trigonal As1 Ga2 In2 Sb3 [P3m1, trigonal], -3% (0001) biaxial strain
functional: hybrid DFT (HSE06)
density of states within about 0.2 eV of the Fermi level: 0.033 states/eV per atom
energy relative to the unstrained cell: 19.51 meV/atom
mean in-plane stress, positive in tension: -3.582 GPa

triclinic O7 Sb4 [P-1, triclinic]
functional: hybrid DFT (HSE06)
volume: 15.1 Å³ per atom

monoclinic Cd5 Mg1 S4 Se2 [Cm, monoclinic]
functional: HISS
theoretical band gap: 2.61 eV

tetragonal Cs2 F4 V1 [I4/mmm, tetragonal]
functional: LDA+U
net magnetic moment: 0.00 μB per atom

AuRhO2 [P63/mmc]
functional: HSE12s
elastic Debye temperature: 350.7 K

tetragonal ZnP2 (zinc diphosphide) [I4_122, tetragonal]
functional: PET-MAD-S 1.6 (machine-learned potential)
lowest optical phonon at the zone centre (negative if imaginary): 91.52 cm⁻¹
mean lattice thermal conductivity at 300 K: 6.928 W/(m K)
lattice thermal conductivity across the c axis at 300 K: 5.878 W/(m K)
lattice thermal conductivity along the c axis at 300 K: 9.027 W/(m K)
mean lattice thermal conductivity at 300 K with a single isotope of each element: 7.081 W/(m K)
experiment: ZnP2 (P41212): thermal conductivity 14 W/(m K) (single crystal, 300 K)

Cu2SnS3 [Imm2]
functional: DFT (r2SCAN)
lowest optical phonon at the zone centre (negative if imaginary): 65.19 cm⁻¹

cubic Al1 C1 Ti3 [Pm-3m, cubic]
functional: DFT-PBEsol
volume: 14.2 Å³ per atom

monoclinic Br6 Hg1 Pd1 Tl2 [C2/m, monoclinic], in the Tl2PdHgCl6 lattice
functional: DFT (r2SCAN)
mean distance to the nearest neighbour: 2.617 Å
mean distance from the Br site to its first shell of neighbours: 2.452 Å

GaAlBAs3 [C2221]
functional: DFT-PBEsol
theoretical band gap: 0.98 eV

rhombohedral Al4 As4 In1 Sb1 [R3m, rhombohedral], -1% (11-20) biaxial strain
functional: DFT-PBEsol
energy relative to the unstrained cell: 2.041 meV/atom
mean in-plane stress, positive in tension: -1.311 GPa

monoclinic Br4 Hf1 I2 Rb2 [C2/m, monoclinic]
functional: rSCAN
formation energy: -1.83 eV per atom

hexagonal Rh (rhodium) [P6_3/mmc, hexagonal]
functional: PBEsol+DMFT
largest lasting moment of a d shell in the paramagnet: 0.150 μB
largest instantaneous moment of a d shell: 1.329 μB
mass enhancement of the quasiparticles: 1.233

zinc-blende aluminum nitride
functional: hybrid DFT (HSE06)
theoretical band gap: 4.58 eV
experiment: band gap 5.4 eV (zincblende, indirect)

rhombohedral As4 Ga5 In2 Sb3 [R3m, rhombohedral]
functional: SevenNet-l3i5 (machine-learned potential)
volume: 28.0 Å³ per atom

BaAgBiS3 [P21/m]
functional: MACE-MPA-0+D3(BJ) (machine-learned potential)
volume: 25.9 Å³ per atom

tetragonal LiAlSe2 (lithium aluminum selenide) [P-4m2, tetragonal]
functional: hybrid DFT (HSE06)
volume: 22.8 Å³ per atom

tetragonal Ge1 Hg2 P4 Si1 [I-4, tetragonal]
functional: PET-OMat-S (machine-learned potential)
elastic constant C44: 50.13 GPa
Poisson's ratio (Hill average): 0.272
longitudinal speed of sound in a polycrystal: 4.535 km/s
transverse speed of sound in a polycrystal: 2.538 km/s
elastic Debye temperature: 298.2 K

orthorhombic ordered Sc0.5Al0.5N [Pmc2_1, orthorhombic]
functional: PET-MAD-S 1.6 (machine-learned potential)
remark: doubtful: it relaxed to a cell whose proportions differ from the given one's by over 8%
mean lattice thermal conductivity at 300 K: 47.95 W/(m K)
mean lattice thermal conductivity at 300 K with a single isotope of each element: 47.97 W/(m K)

hexagonal Cl1 I3 Ti1 [P6_3mc, hexagonal], P = 1.5 GPa
functional: r2SCANh
theoretical band gap: 2.52 eV

tetragonal P1 Pd5 Sc1 [P4/mmm, tetragonal]
functional: SevenNet-l3i5 (machine-learned potential)
bulk modulus: 147 GPa

orthorhombic Br4 Cs3 Fr1 [Cmmm, orthorhombic], -2.25% (010) biaxial strain
functional: r2SCAN+D3(BJ)-ATM
lowest optical phonon at the zone centre (negative if imaginary): 19.65 cm⁻¹
mean electronic relative permittivity: 2.554
long-wavelength refractive index (mean over directions): 1.598

orthorhombic Pb2 Se3 Sn2 Te1 [Pmmm, orthorhombic]
functional: r2SCANh
volume: 29.6 Å³ per atom

rhombohedral CsOsF6 (cesium hexafluoroosmate(V)) [R-3, rhombohedral], +1.5% [1-100] uniaxial strain
functional: vdW-DF-cx
largest spin moment on one atom: 2.166 μB

Gd3AlC [Pm-3m]
functional: DFT (r2SCAN)
volume: 24.1 Å³ per atom

CaMg2NSb [P4/mmm]
functional: DFT (r2SCAN)
formation energy: -0.92 eV per atom

KNaCu2Se2 [P-3m1]
functional: mTASK
hole mass (harmonic mean over directions): 0.323 m_e

tetragonal Ce1 Ge1 Mn1 [P4/nmm, tetragonal]
functional: SOGGA11
volume: 19.6 Å³ per atom

monoclinic Cd2 Mg1 S6 Zn3 [Cm, monoclinic]
functional: MACE-MPA-0+D3(BJ) (machine-learned potential)
formation energy: -0.89 eV per atom

tetragonal CaSO4 (calcium sulfate) [I4_1/amd, tetragonal]
functional: DFT (r2SCAN)
lowest optical phonon at the zone centre (negative if imaginary): 87.66 cm⁻¹
mean lattice thermal conductivity at 300 K: 8.371 W/(m K)
lattice thermal conductivity across the c axis at 300 K: 6.656 W/(m K)
lattice thermal conductivity along the c axis at 300 K: 11.80 W/(m K)
mean lattice thermal conductivity at 300 K with a single isotope of each element: 8.471 W/(m K)
experiment: CaSO4 (anhydrite, Cmcm): thermal conductivity 4.76 W/(m K) (polycrystal, 298 K), thermal conductivity 5.6 W/(m K) (298 K, k11 tensor component); CaSO4 (anhydrite, orthorhombic, Cmcm): thermal conductivity 5.6 W/(m K) (298 K, tensor component k11)

cubic Ca6 O1 Sn2 [Fm-3m, cubic]
functional: hybrid DFT (HSE06)
theoretical smallest direct gap: 0.846 eV

rock-salt indium nitride [Fm-3m, cubic], -0.5% [111] uniaxial strain
functional: DFT (LDA)
remark: without LO-TO splitting
highest zone-center phonon frequency: 292 cm⁻¹
experiment: InN (F-43m): highest zone-centre phonon 457 cm⁻¹ (film, Raman scattering)